DFT results

Crystal & Symmetry & System & Method & Remark & Result & experiment \\
\hline
HfTi3Se8 & I-42m, No. 121 & at the lattice parameters of HfZr3Se8 & PBEsol & - & mean distance to the nearest neighbour 2.551 Å; mean distance from the Ti site to its first shell of neighbours 2.800 Å & - \\
HfSeTe & - & sheet, in-plane εxx = εyy = +3.6% & PBE & - & energy relative to the unstrained cell 19.63 meV/atom; mean in-plane stress, positive in tension 2.010 N/m & - \\
NiCuZn2 & Pmmm & - & PBEsol & - & density of states within about 0.2 eV of the Fermi level 0.413 states/eV per atom; mean Fermi velocity 6.536 10⁵ m/s & - \\
VW2Si6 & Fmmm & - & PBE & - & volume 13.5 Å³/atom & - \\
cubic GeTe & Fm-3m & - & HSE06@PBE & doubtful: the step to a band edge, which was taken from another method's bands, may not hold here & theoretical smallest direct gap 0.354 eV & - \\
RuMoCN & P3m1, No. 156 & - & SevenNet-l3i5 (machine-learned potential) & - & volume 10.6 Å³/atom & - \\
elemental iron (Fe) & Fm-3m, No. 225 & - & PBE & doubtful & volume 10.2 Å³/atom & volume 11.58 Å³/atom (diffraction) \\
Sr4Bi3 & I-43d, No. 220 & - & LDA & - & volume 34.7 Å³/atom & volume 36.81 Å³/atom (diffraction) \\
Ca2SnSe6O & - & sheet & PBE & - & formation energy -0.70 eV/atom & - \\
MgCdSnGeO6 & R3, No. 146 & - & SevenNet-l3i5 (machine-learned potential) & - & shear modulus (Hill average) 60.00 GPa; Young's modulus (Hill average) 156.7 GPa; elastic constant C11 272.4 GPa; elastic constant C12 122.8 GPa; elastic constant C13 67.77 GPa; elastic constant C33 188.8 GPa & - \\
CeCoSi & P4/nmm, No. 129 & - & PBEsol & - & density 7.230 g/cm³; mean distance to the nearest neighbour 2.519 Å; lattice constant a 3.951 Å; lattice constant c 6.685 Å; mean distance from the Co site to its 4 nearest neighbours 2.308 Å & a = 4.057, c = 6.987 Å (tetragonal CeFeSi-type, 300 K, X-ray diffraction) \\
Sr3Fe2O5Br2 & I4/mmm, No. 139 & - & LDA & - & net magnetic moment 0.63 μB/atom & - \\
Ge3Si3N8 & Imm2 & +1.5% uniaxial strain along [100] & PBE & - & volume 9.4 Å³/atom & - \\
Ca2TiNbO6 & P4/mmm, No. 123 & - & PBE & - & formation energy -2.96 eV/atom & - \\
IrAu3N & Pm-3m & - & PBEsol & - & formation energy 1.05 eV/atom & - \\
KBa4Sb3O & I4/mcm, No. 140 & ε_[001] = +1%, uniaxial & MACE-MPA-0 (machine-learned potential) & - & energy relative to the unstrained cell 0.454 meV/atom; uniaxial stress, positive in tension 0.400 GPa & - \\
Ba2YInSe5 & Cmc21 & - & PBE & - & mean electron effective mass 0.22 m_e & - \\
RbYAl8 & C2/m & +0.5% biaxial strain in the (010) plane & PET-OMat-S (machine-learned potential) & - & volume 22.1 Å³/atom & - \\
4H-cadmium(II) iodide & - & - & LDA (VWN) & doubtful: it includes the strain energy of another functional's geometry & energy relative to the R-3m structure -0.03 meV/atom & - \\
In2GaAlO6 & P-6m2, No. 187 & uniaxially strained by +1.6% along [0001], zero transverse strain & SCAN & - & theoretical band gap 1.97 eV & - \\
Na3Tl2CoO4 & Pmn2_1, No. 31 & - & PBE+U & - & formation energy -1.29 eV/atom & - \\
Sr2HfZrO6 & Amm2, No. 38 & - & PBEsol & - & volume 13.9 Å³/atom & - \\
calcite-type cadmium(II) carbonate & - & - & PBEsol & - & hole mass (harmonic mean over directions) 1.634 m_e & - \\
HfZrCoP & P2_1/m, No. 11 & - & PBE & - & lattice constant a 5.229 Å; lattice constant b 3.619 Å; lattice constant c 7.383 Å; density 9.088 g/cm³; mean distance to the nearest neighbour 2.481 Å; β of the conventional cell 109.9 ° & - \\
CaTaO3 & I4/mcm, No. 140 & - & LDA & - & formation energy -3.35 eV/atom & - \\
Ga2NP & P3m1 & on the lattice of Al2NP & WC & - & density of states within about 0.2 eV of the Fermi level 0.079 states/eV per atom & - \\
GaAlNAs & P3m1, No. 156 & biaxially strained by -1% in the (0001) plane & LDA & - & energy relative to the unstrained cell 2.017 meV/atom; mean in-plane stress, positive in tension -2.009 GPa & - \\
B2NP & P3m1, No. 156 & - & PBE & - & elastic constant C13 55.32 GPa; elastic constant C33 643.8 GPa; elastic constant C44 166.7 GPa & - \\
Eu2Ni12SiP6 & P-6, No. 174 & - & PBE+U & - & largest spin moment on one atom 6.640 μB & - \\
Hf2SnGeO8 & Immm, No. 71 & biaxially strained by -0.8% in the (001) plane & HSE06 & - & theoretical band gap 3.61 eV & - \\
tin(IV) sulfide (SnS2) & - & sheet, +4% uniaxial strain along the shortest lattice vector, other dimensions fixed & PBEsol & - & energy relative to the unstrained cell 12.25 meV/atom; uniaxial stress, positive in tension 2.567 N/m & - \\
calcium subnitride (Ca2N) & R-3m, No. 166 & external pressure of 1.5 GPa & MS2 & - & density of states within about 0.2 eV of the Fermi level 0.307 states/eV per atom; mean Fermi velocity 4.510 10⁵ m/s & - \\